Simulation summary

Q: What does r²SCAN+rVV10 give for hexagonal Cr2Te2Se in P63/mmc, #194?
A: The formation energy from the elements is -0.56 eV atom⁻¹.

Q: What does r²SCAN give for tetragonal RaSiI in I-4, #82?
A: The net magnetization is 0.00 μB/atom.

Q: What does r²SCAN give for monoclinic La4Nd2O9 in C2/m, #12?
A: The formation energy from the elements is -3.65 eV atom⁻¹.

Q: What does r²SCAN+rVV10 give for orthorhombic Si4TeS2 in Pmn21, #31?
A: The formation energy from the elements is -0.24 eV atom⁻¹.

Q: What does r²SCAN give for tetragonal SrCaNi2H6 in P4/mmm, #123?
A: The T_vis (daylight, 200 nm thick film) is 5 %, the reflectance at 555 nm is 13 % and the ΔR between polarizations at 555 nm is 2 points.

Task: estimate the r²SCAN result for tetragonal TaWSi4 in P4/mmm, #123.
Answer: bulk modulus B0 213 GPa

Task: estimate the HSE06 result for cubic Cs2KCrF6 in Fm-3m, #225.
Answer: calculated band gap 5.96 eV

Task: estimate the r²SCAN result for Ti7MnFe16Si8 in Fm-3m.
Answer: G-modulus 167 GPa and elastic modulus (E) 410 GPa

Q: What does r²SCAN give for tetragonal Sc6CrS8 in I4/mmm, #139 (remark: the magnetic order is undecided)?
A: The net magnetization is 0.26 μB/atom.

Q: What does spin-polarised G₀W₀@r²SCAN give for Mg3VS4 in Pm-3m (start: r²SCAN)?
A: The r²SCAN-based G₀W₀ offset of the lowest unoccupied d level above the conduction band edge is 0.00 eV.

Q: What does PBEsol, with HSE06's band energies give for BeTe in F-43m (carriers: both)?
A: The mobility of holes along the most favourable axis, computed using full matrix elements is 570 cm² V⁻¹ s⁻¹, the hole mobility weighted by the density-of-states effective mass to the power 3/2 is 280 cm² V⁻¹ s⁻¹, the momentum relaxation time τm for holes is 130 fs, the magnitude of the Seebeck coefficient at a hole concentration of 10¹⁸ cm⁻³ in that model is 380 μV K⁻¹, the acoustic-phonon contribution to the hole resistivity, to the nearest 5% is 30 % and the m*_DOS,h (HSE06 bands) is 0.63 mₑ.

Task: estimate the PBE0 result for rhombohedral Ra2LuTaO6 in R-3m, #166 (remark: without LO-TO splitting).
Answer: ω_max(Γ) 813 cm-1

Q: What does r²SCAN+U give for monoclinic LiFe2F7 in P21/c, #14 (remark: without scattering by spins)?
A: The κL along a at 300 K (BTE, r2SCAN+U) is 2.04 W/(m·K), the b-axis lattice thermal conductivity κl at T = 300 K from Boltzmann transport theory at the r²SCAN+U level is 2.56 W/(m·K), the phonon thermal conductivity in the c direction at 300 K from the BTE with r2SCAN+U force constants is 3.18 W/(m·K), the largest principal value of the r2SCAN+U BTE lattice thermal conductivity tensor at 300 K is 3.20 W/(m·K) and the r2SCAN+U BTE mean phonon thermal conductivity at 300 K neglecting phonon-isotope scattering is 2.60 W/(m·K).

Q: What does r²SCAN give for orthorhombic RbNaMgBr2Cl2 in Pmc21, #26?
A: The formation energy from the elements is -1.99 eV atom⁻¹.

Q: What does HSE06+D3 give for orthorhombic GaTeBr in Pmn21, #31?
A: The formation energy from the elements is -0.65 eV atom⁻¹.

Task: estimate the HSE06 result for BaNb2O6 in Pbam.
Answer: calculated band gap 4.09 eV
Experimentally, BaNb2O6 (C2221) has a band gap of 3.84 eV (powder, diffuse reflectance).

Task: estimate the r²SCAN result for the (20-23) facet of hexagonal Ta2CN in P63/mmc, #194.
Answer: surface formation energy 2.69 J/m2

Q: What does r²SCAN+U give for Mn2V3F10 in C2/m?
A: The formation energy from the elements is -2.96 eV atom⁻¹.

Task: estimate the GW (G₀W₀@r²SCAN) result for ScAlCO in R-3m (start: r²SCAN).
Answer: calculated band gap 1.54 eV

Q: What does r²SCAN give for tetragonal HfZrO4 in I-4m2, #119 (temperature: 300)?
A: The r2SCAN-BTE phonon thermal conductivity at 300 K, maximised over all directions is 13.75 W/(m·K), the average LTC at 300 K excluding isotope scattering, from r2SCAN Boltzmann transport calculations is 10.76 W/(m·K), the 4ph scattering rate Γ_4ph normalised by the total rate for heat-carrying modes at 300 K (BTE with r2SCAN force constants) is 10.8 %, the r2SCAN BTE mean free path Λ50 at 50% thermal conductivity accumulation at 300 K is 35.1 nm, the lattice contribution to the thermal conductivity along a at 300 K (Boltzmann transport, r2SCAN functional) is 13.75 W/(m·K) and the κL along b at 300 K (r2SCAN, phonon BTE) is 13.75 W/(m·K).

Q: What does r²SCAN+rVV10 give for cubic Na3BiSe3 in P213, #198?
A: The volume per atom is 25.0 Å^3/atom.

Q: What does r²SCAN+rVV10 give for tetragonal AgGaSiTe4 in I-4, #82?
A: The bulk modulus B0 is 33 GPa.

Q: What does r²SCAN give for CaRhIr in Cmcm?
A: The volume per atom is 17.6 Å^3/atom.

Task: estimate the r²SCAN result for orthorhombic Rb3Bi2SbF12 in Pna21, #33.
Answer: static εr 13.3

Q: What does r²SCAN+rVV10 give for NaAl2GeAs in P3m1 (temperature: 300)?
A: The c-axis κ_lat at 300 K from first-principles Boltzmann transport (r²SCAN) is 1.48 W/(m·K).

Q: What does HSE06 give for orthorhombic Ta2O5 in Pmmn, #59?
A: The calculated minimum vertical gap between the valence and conduction bands is 4.58 eV, the density is 7.61 g/cm^3 and the decomposition energy (negative if stable) is -114 meV/atom.
Experimentally, Ta2O5 (Amm2) has a band gap of 4.0 eV (powder, diffuse reflectance). Experimentally, Ta2O5 (phase not stated) has a density of 8.2 g/cm³ (printed as specific gravity).

Q: What does r²SCAN give for rhombohedral CdIn4P4S in R3m, #160?
A: The density is 4.70 g/cm^3, the decomposition energy (negative if stable) is 8 meV/atom and the E_coh is 3.17 eV atom⁻¹.

Task: estimate the r²SCAN result for zinc-blende GeC (without spin polarization).
Answer: volume per atom 12.0 Å^3/atom

Q: What does r²SCAN give for LiLuF4 in I41/a?
A: The volume per atom is 11.4 Å^3/atom.

Task: estimate the HSE06 result for monoclinic ZrTi3O8 in P2, #3.
Answer: volume per atom 10.7 Å^3/atom

Task: estimate the r²SCAN+rVV10 result for Ba8AgP5 in P2221.
Answer: G-modulus 19 GPa and elastic modulus (E) 48 GPa

Task: estimate the PBEsol result for hexagonal Sc2SeS in P63/mmc, #194.
Answer: density 4.57 g/cm^3, decomposition energy (negative if stable) -37 meV/atom and DOS(EF) 0.33 per eV per atom